Nb3Zr3VBi2 (P-62m) by HSE06 -> calculated electronic band gap 0.00 eV
tetragonal Ag₃CdTi₄Zr₄ (I4mm) by r2SCAN -> mass density 7.082 g/cc, mean distance to the closest neighbouring atom 2.857 Å, cell parameter a 4.955 Å, lattice parameter c 18.96 Å, average Cd-site bond length (14 nearest neighbors) 3.153 Å
orthorhombic MoNbSi₄Ti₂ (Pmmm) by PBEsol -> volume 14.5 A^3/atom
triclinic C₈H₆O₄S₂W (P1̄), at 1 GPa by rVV10 -> volume 12.2 A^3/atom; vs measured: C8H6O4S2W (P-1) at ambient pressure: volume = 13.60 Å³/atom (100 K, diffraction)
cubic Cr₇Ge (Pm3̄) by r2SCAN -> cell parameter a 4.523 Å, mass density 7.834 g/cc, mean distance to the closest neighbouring atom 2.285 Å
tetragonal BrCa₂MnO₃ (P4/nmm) by r²SCAN+D3(BJ) (remark: not the ground state) -> DOS within ~0.4 eV of E_F 0.145 states/eV per atom, electron spin polarization in an energy window around E_F 100 %, G_VRH 37.17 GPa, modulus of elasticity (Hill average) 91.33 GPa, stiffness matrix element C11 157.4 GPa, stiffness matrix element C12 66.58 GPa
tetragonal Ag₅AlZn₄ (P4/mmm) by PET-OMAD-S (machine-learned potential) -> formation energy per atom -0.07 eV per atom
orthorhombic Ag₃AuTi₃ (Cmmm) by PBEsol -> DOS within ~0.4 eV of E_F 0.635 states/eV per atom, electron spin polarization in an energy window around E_F 7.87 %, max. atomic spin moment m_s 0.478 Bohr magnetons
tetragonal Al₆CrMn₈V (I4/mmm) by PBEsol (remark: doubtful; without LO-TO splitting) -> ω_max(Γ) 377 cm^-1
monoclinic Ag₄Cu₃Ni (C2/m) by SevenNet-0 (machine-learned potential) -> volume 15.0 A^3/atom
monoclinic KOTl (C2/m), -1.2% uniaxial strain along [010] by PBEsol -> wavenumber of the lowest-lying optical phonon at the Brillouin zone centre (negative if imaginary) 51.03 cm^-1, ⟨ε_∞⟩ 5.203, directionally averaged long-wavelength refractive index 2.281
trigonal C₃GeSi₈ (P3m1) by r2SCAN -> formation energy per atom 0.33 eV per atom
Lu2CoCuO6 (R-3), on the lattice of La2CoCuO6 by HSE06 -> calculated electronic band gap 1.74 eV
MgHg5S3Te3 (P3m1) by LDA (VWN) -> calculated electronic band gap 0.00 eV
cubic Ge₃U (Pm3̄m) by r²SCAN-L -> volume 18.7 A^3/atom; vs measured: volume = 18.60 Å³/atom (diffraction)
AuSnSb (P4222) by HSE06 (remark: doubtful: it includes the strain energy of another functional's geometry) -> formation energy per atom 0.02 eV per atom
hexagonal gallium sesquioxide (P6₃/mmc) by HSE06 -> compression modulus 217 GPa; vs measured: Ga2O3 (β, C2/m): bulk modulus = 185 GPa (Voigt average from measured single-crystal stiffnesses)
tetragonal Pd₂Si (I4/mmm), +2.25% shear strain between [100] and [001] by r2SCAN (remark: doubtful) -> mean Fermi speed 8.270 10⁵ m/s
Nb4W2Si3Ge (Imma) by PET-MAD-S 1.6 (machine-learned potential) -> volume 15.4 A^3/atom
MoReTe4 (Pmmn) by rev-vdW-DF2 -> DOS within ~0.4 eV of E_F 0.397 states/eV per atom
tetragonal Br₂Li₄O (I4/mmm), +2% biaxial strain in the (110) plane by HSE06 -> electron band mass 0.42 m₀
orthorhombic GaO₈Pb₄Ta (Cmmm) by HSE06 -> reflectivity at 589 nm 20.67 %, refractive index at 589 nm 2.667, extinction coefficient at 589 nm 0.000, refractive index at 193 nm 2.788, extinction coefficient at 193 nm 1.795
tetragonal CoCuTi₄ (P4/mmm), -1% biaxial strain in the (110) plane by PBEsol -> DOS within ~0.2 eV of E_F 0.651 states/eV per atom, electron spin polarization in an energy window around E_F -1.36 %, max. atomic spin moment m_s 0.341 Bohr magnetons, total energy per atom referenced to zero strain 1.955 meV/atom, mean in-plane stress (negative in compression) -2.131 GPa
monoclinic AlB₈InP₆Sb₄ (Pm) by PBEsol -> volume 16.1 A^3/atom
tetragonal Sc₂W (I4/mmm) by PET-MAD-S 1.6 (machine-learned potential) -> wavenumber of the lowest-lying optical phonon at the Brillouin zone centre (negative if imaginary) 160.6 cm^-1
cubic Li₂MoSe₄ (Fd3̄m) by GW (G₀W₀@HSE06) -> calculated electronic band gap 1.43 eV
Cd2SnSTeSe (Cmcm), on the lattice of Pb2SnSTeSe by mTASK (remark: doubtful: the gap is so narrow that the bands may be crossed or inverted) -> calculated minimum direct band gap 1.256 eV
rhombohedral B₃Ta (R3̄m) by LDA (VWN) -> DOS within ~0.2 eV of E_F 0.083 states/eV per atom
monoclinic Ta₃W₂ (C2/m) by HSE06 -> DOS within ~0.2 eV of E_F 0.703 states/eV per atom
monoclinic C₁₂H₁₂S₄ (P2₁/c), at 1 GPa by rVV10 -> calculated minimum direct band gap 1.240 eV
monoclinic AuInSb₄Sn₄ (P2), at 4.5 GPa by WC -> volume 25.3 A^3/atom
monoclinic potassium chloroaurate (C2/c) by MACE-MPA-0 (machine-learned potential) -> volume 30.6 A^3/atom; vs measured: KAuCl4 (P21/c): volume = 27.61 Å³/atom (diffraction)